Calculated properties

* LaAgO2 in P-6m2, -4.5% biaxial strain in the (0001) plane: DFT (PBE) calculated bandgap energy 0.00 eV
* ZnIn2S4, sheet: DFT (r2SCAN) (remark: without LO-TO splitting) highest optical phonon frequency at Γ 378 cm⁻¹
* YTaO$_4$ (yttrium tantalate) in P$\bar{4}$m2: HSEsol calculated bandgap energy 3.83 eV; vs measured: YTaO4 (P2/c): optical gap = 5.1 eV (at an unstated temperature, from absorption and luminescence, on a powder)
* Ge3 Pb1 S4 in Pm, constrained to the PbGe$_3$Se$_4$ lattice: HSE06@PBE calculated minimum direct band gap 1.960 eV